Computed values

monoclinic Ag2ZnSiO4 [Pc] by r2SCAN (remark: without LO-TO splitting) -> top optical phonon 930 cm⁻¹
monoclinic scandium sesquitelluride [C2/c], pressurized to 2 GPa by r2SCAN (remark: without LO-TO splitting) -> top optical phonon 266 cm⁻¹
tetragonal ScGa2AlN4 [I-4] by r2SCAN (remark: without LO-TO splitting) -> top optical phonon 677 cm⁻¹
cubic ruthenium ditelluride, pressurized to 3 GPa by r2SCAN (remark: without LO-TO splitting) -> top optical phonon 239 cm⁻¹ [measured: RuTe2 (Pa-3) at ambient pressure: highest zone-centre phonon 247 cm⁻¹ (single crystal, 80 K, far-infrared reflectance peak)]
orthorhombic strontium indium oxide [Pnma] by HSE06 (remark: without LO-TO splitting) -> top optical phonon 613 cm⁻¹
Hf2NbV5S12 [P1], +2.4% biaxial strain in the (001) plane by r2SCAN (remark: without LO-TO splitting) -> top optical phonon 423 cm⁻¹
Cs2AuCdI [P4/nmm], at 8 GPa by PET-OMat-S (machine-learned potential) (remark: without LO-TO splitting) -> top optical phonon 134 cm⁻¹
SnPbMg2SeTe3 [Pm] by PBEsol (remark: without LO-TO splitting) -> top optical phonon 260 cm⁻¹
ZrSi2-type hafnium disilicide by HSEsol (remark: without LO-TO splitting) -> top optical phonon 458 cm⁻¹
tetragonal Zr2TiAu [P4/mmm], +1.6% equibiaxial strain in (100), other strain components zero by r2SCAN (remark: without LO-TO splitting) -> top optical phonon 223 cm⁻¹
monoclinic CuAgCdGeS2Te2 [C2] by PBEsol (remark: without LO-TO splitting) -> top optical phonon 312 cm⁻¹
tetragonal tungstic oxide [P4/nmm], +1.5% shear, axes [001] and [110] by PET-OMat-S (machine-learned potential) (remark: without LO-TO splitting) -> top optical phonon 984 cm⁻¹
tetragonal Ca8CdPd3 [P422] by PBEsol (remark: without LO-TO splitting) -> top optical phonon 211 cm⁻¹
hexagonal lead(II) telluride [P63/mmc], +1.6% strain along the [11-20] axis, no transverse cell relaxation by PBEsol (remark: without LO-TO splitting) -> top optical phonon 105 cm⁻¹ [measured: unstrained PbTe (Fm-3m): highest zone-centre phonon 31.7 cm⁻¹ (a transverse optical mode, at 300 K)]
VRh3 [Pm-3m], -1.2% uniaxial strain along [001] by r2SCAN (remark: without LO-TO splitting) -> top optical phonon 237 cm⁻¹
orthorhombic In2Ga2AlP5 [Imm2] by PET-OMAD-S (machine-learned potential) (remark: without LO-TO splitting) -> top optical phonon 420 cm⁻¹